Compound	Symmetry	Case	Functional	Remark	Result	observed
CdPtH6	R-3	-	r2SCAN	without LO-TO splitting	top optical phonon 2175 cm-1	-
MgCd3STe3	Amm2	same cell size and shape as MgZn3STe3	r2SCAN	without LO-TO splitting	top optical phonon 342 cm-1	-
Co3Si2	R-3m	-	r2SCAN	without LO-TO splitting	top optical phonon 485 cm-1	-
Y2SiGeO7	P21/m	-	r2SCAN	-	mean distance from Si to its 4 nearest neighbours 1.630 Å; mean distance from Ge to its 4 nearest neighbours 1.751 Å	-
VO	R-3m	-	SOGGA	-	volume 8.5 Å³/atom	VO (Fm-3m): volume = 8.74 Å³/atom (diffraction)
Nb3B4	Immm	-	RPA@r2SCAN	-	energy of formation -0.82 eV/atom	-
Cs2ThPbS4	P2/m	-	DD-r2SCANH	-	calculated band gap 3.10 eV	-
Ca5VO6	C2/m	uniaxial strain ε = +2% along [010]	HSE06	not the ground state	lattice constant a 5.747 Å; lattice constant b 10.20 Å; lattice constant c 5.737 Å; density 3.641 g/cm³; mean distance to the nearest neighbour 2.312 Å; shortest distance from V to its first shell of neighbours 2.263 Å	-
Cu2SnBr6	R-3	under an applied pressure of 2 GPa	vdW-DF2	-	volume 28.2 Å³/atom	-
Fr6H2BrCl3	Cm	-	HSE06	-	mean electron mass 0.43 m_e	-
ScTiMn4	F-43m	-	r2SCAN+rVV10	doubtful	net moment 0.58 μB/atom	-
KGaSnS4	I-4	+0.75% isotropic strain within the (001) plane	r2SCAN	-	static permittivity 7.5	-
InGa2AlSb4	C2/m	-	r2SCAN	-	mean distance from the Sb site to its 6 nearest neighbours 2.928 Å	-
Nb8Ag3Pd	C2/m	-	r2SCAN+SOC	-	density of states within about 0.4 eV of the Fermi level 0.629 states/eV per atom; energy of mixing from Nb2Pd and Nb2Ag in the Fmmm structure -1.660 meV/atom	-
Ti2NbSn	Fm-3m	-	WC+SOC	-	density of states within about 0.2 eV of the Fermi level 0.774 states/eV per atom; mean Fermi velocity 3.213 10⁵ m/s	-
BaZrAsPO8	Cm	-	PBEsol	-	mean electronic relative permittivity 3.234; long-wavelength refractive index (mean over directions) 1.798	-
ZrCoSi2	R-3m	-	HSE06	-	density of states within about 0.2 eV of the Fermi level 0.411 states/eV per atom; mean Fermi velocity 5.610 10⁵ m/s; shear modulus (Hill average) 100.9 GPa; Young's modulus (Hill average) 255.0 GPa; elastic constant C11 356.0 GPa; elastic constant C12 135.2 GPa	-
AgSbO3	C2/m	-	mBJ	-	calculated smallest direct gap 1.492 eV	AgSbO3 (Fd-3m): optical gap = 2.3 eV (at room temperature, by spectroscopic ellipsometry, on a polished pressed pellet)
ZrVSe3Te	P3m1	-	rVV10	-	net moment 0.18 μB/atom	-
CaMgPH	R-3m	+2% biaxial strain in (11-20), no Poisson relaxation	HSE06	-	calculated smallest direct gap 3.108 eV; energy relative to the unstrained cell 5.519 meV/atom; mean in-plane stress, positive in tension 2.285 GPa	-
Mg3NiO4	Pm-3m	uniaxial strain ε = -3% along [110]	rigid-ion Morse (force field)	-	volume 9.3 Å³/atom	-
NbHf5C6	P-3m1	-	PET-OMAD-S (machine-learned potential)	-	bulk modulus 238 GPa	-
CsNaBr2	R-3m	at 3 GPa	SG4	-	volume 30.8 Å³/atom	-
CrTaAs2	P-3m1	-	PBEsol+DMFT	-	largest lasting moment of a d shell in the paramagnet 3.247 μB; largest instantaneous moment of a d shell 3.512 μB	-